Calculated properties

Task: estimate the LDA result for cubic InN.
Answer: volume 15.0 Å³ per atom
In the lab, InN (P63mc) shows a volume of 15.39 Å³/atom (diffraction).